triclinic Mg2Be4SeS5 in No. 1; DFT (PBEsol); mean electronic dielectric constant ε_∞ 5.139; long-wavelength index of refraction (isotropic average) 2.267
monoclinic MgPbZnSnTe4 in No. 10; PET-MAD-S 1.6 (machine-learned potential); mean atomic volume 29.1 Å³ per atom
tetragonal HfZr2SnO8 in No. 111; rev-vdW-DF2; theoretical energy band gap 3.89 eV
tetragonal Cs2MgI4 in No. 139; ωB97X; theoretical minimum direct band gap 8.275 eV
AlB4N5 in R3m, at 20 GPa; GFN1-xTB (tight binding); mean atomic volume 6.5 Å³ per atom
ZrVSb in I4/mmm; SevenNet-l3i5 (machine-learned potential); K_0 143 GPa
tetragonal Ti4Ir in No. 87; MACE-MPA-0 (machine-learned potential); Hill shear modulus 52.70 GPa; VRH Young's modulus 142.5 GPa; c11 222.7 GPa; c12 126.0 GPa; c13 128.9 GPa; c33 233.9 GPa
tetragonal GeSn4SeTe4 in No. 107; DFT (r2SCAN); electron effective mass m* 0.17 m_e
monoclinic Sb4Se4Br3Cl in No. 8; DFT (LDA); mean atomic volume 27.8 Å³ per atom
La2CuSbS5 in Ima2; GW (G₀W₀@PBE); theoretical energy band gap 2.42 eV [experiment: band gap 2.06 eV]
triclinic BaSrB2Se5 in No. 1, constrained to the BaSrB2S5 lattice; DFT (r2SCAN); low-frequency dielectric constant 8.3
rhombohedral InGeTe2 in No. 166; MACE-MPA-0 (machine-learned potential); frequency of the lowest Γ-point optical mode (negative values denote imaginary frequencies) 48.44 cm⁻¹
tetragonal HfTiZnIn in No. 99, +2.4% (001) biaxial strain; hybrid DFT (HSE06); density of states within about 0.2 eV of the Fermi energy 0.686 states/eV per atom; ⟨v_F⟩ 3.182 10⁵ m/s; strain energy 5.306 meV per atom; average in-plane stress (σ_xx + σ_yy)/2 (tensile > 0) 1.556 GPa
cubic Rb2CsIrO6 in No. 225; MS0; mean atomic volume 20.6 Å³ per atom
tetragonal Rh2ZnGe in No. 123; MS-PBEl; density of states within about 0.2 eV of the Fermi energy 0.366 states/eV per atom; ⟨v_F⟩ 4.375 10⁵ m/s
orthorhombic CoRhFeGa in No. 47; DFT (LDA); mean atomic volume 11.9 Å³ per atom
rhombohedral Li2TaBiO6 in No. 146, +1.5% (0001) biaxial strain; hybrid DFT (HSE06); theoretical minimum direct band gap 3.183 eV
cubic BaSrNb2O6 in No. 225; DFT (r2SCAN) (remark: without LO-TO splitting); highest phonon wavenumber at q = 0 (without LO–TO splitting) 717 cm⁻¹
monoclinic SrCaAg3In in No. 8; DFT (r2SCAN); density of states within about 0.4 eV of the Fermi energy 0.508 states/eV per atom; highest Gamma-point phonon wavenumber of the calculated cell 162.1 cm⁻¹; mixing energy relative to Sr2Ag3In and Ca2Ag3In in the Cm structure 5.006 meV per atom
ZrInSi2 in P4/mmm; PET-OMAD-S (machine-learned potential) (remark: without LO-TO splitting); highest phonon wavenumber at q = 0 (without LO–TO splitting) 262 cm⁻¹
tetragonal Ti2ZrZn3 in No. 123, constrained to the Ti2NbZn3 lattice; AM05; density of states within about 0.2 eV of the Fermi energy 0.922 states/eV per atom
tetragonal CsMgTlF4 in No. 107; WC; theoretical energy band gap 4.24 eV
orthorhombic BaCa3SbTe2Cl in No. 71; PET-MAD-S 1.6 (machine-learned potential) (remark: doubtful: the cell and its end members may not have kept one structure); mixing energy relative to Ba4SbTe2Cl and Ca4SbTe2Cl in the I4/mmm structure 32.23 meV per atom
hexagonal TaTiN2 in No. 189; DFT (PBEsol); frequency of the lowest Γ-point optical mode (negative values denote imaginary frequencies) 159.6 cm⁻¹; ab-plane electron-phonon resistivity at 300 K 19.32 μΩ-cm; ρ_ph(300 K) along c 49.75 μΩ-cm; electron-phonon coupling constant λ 0.426; conduction-electron mean free path at 300 K 4.466 nm
monoclinic InGa5Se5S in No. 8; rVV10; electron effective mass m* 0.07 m_e
hexagonal TiCoSi in No. 186; r2SCAN-L; mean atomic volume 13.1 Å³ per atom
CaZnGa in P63/mmc; PET-OMAD-S (machine-learned potential); enthalpy of formation -0.42 eV/atom
tetragonal LaRu2SiAs in No. 107, -1% (001) biaxial strain; HISS; mean atomic volume 17.6 Å³ per atom
tetragonal Zn4SeS2Te in No. 82; Stillinger-Weber (force field); K_0 82 GPa
Cs2Li4Br5Cl in I-42m; DFT (LDA) (remark: doubtful); harmonic average of the effective mass of holes over crystal directions 1.349 m_e
rhombohedral CaPd2Sb in No. 166, constrained to the SrPd2Sb lattice; DFT (PBEsol); ab-plane electron-phonon resistivity at 300 K 19.95 μΩ-cm; ρ_ph(300 K) along c 170.6 μΩ-cm; electron-phonon coupling constant λ 0.591; conduction-electron mean free path at 300 K 5.427 nm
orthorhombic NbTaV in No. 74; DFT (PBEsol); enthalpy of formation 0.07 eV/atom